Within r2SCAN, Rb2ThIrO6 (#186) (remark: the magnetic order is undecided) is found to have a magnetization M of 0.0 Bohr magnetons per atom. NH4CuF3 (#33) was studied in r2SCAN, where its bulk modulus K equals 53 GPa. HgZn4Se5 (#4) was studied in r²SCAN+rVV10, where its density equals 6.03 g/cm3, its E_compound − E_competing phases equals 12 meV atom⁻¹ and its E_coh per atom equals 2.80 eV atom⁻¹. BN2 (#205) was studied in r2SCAN, where its magnetization M equals 0.0 Bohr magnetons per atom. Within r²SCAN+rVV10, wurtzite InP (P63mc) is found to have a calculated min. direct gap of 1.13 eV. Experiment gives InP (P63mc) a band gap of 1.42 eV (nanostructure, 300 K, photoluminescence). MgZnNiPtS4 (#6) was studied in r²SCAN+rVV10, where its magnetization M equals 0.0 Bohr magnetons per atom. Zn2InCrS5 (#156) was studied in r²SCAN+rVV10, where its largest local moment equals 2.82 μB, its saturation magnetization equals 0.00 T and its energy by which FM order is favored over the best competing order equals -8 meV per magnetic atom. Be4P2Te (#137) was studied in HSE06, where its calculated min. direct gap equals 1.30 eV. Within an optimally tuned hybrid (PBE-based), RbPbCl3 (#107) is found to have a tuned fraction of short-range exact exchange of 43.6 % and a quadratic spread of the Wannier function used to tune the functional of 1.41 Å². HfCO4 (#2) was studied in r²SCAN+rVV10, where its cell volume per atom equals 12 Å^3/atom. Bi2CdO6 (#58) was studied in r2SCAN, where its cell volume per atom equals 14 Å^3/atom. Measurements on Bi2CdO6 (P321) find a volume of 13.93 Å³/atom (diffraction). Ni2InSb3 (P1) was studied in r²SCAN+rVV10, where its enthalpy of formation equals -0.2 eV atom⁻¹.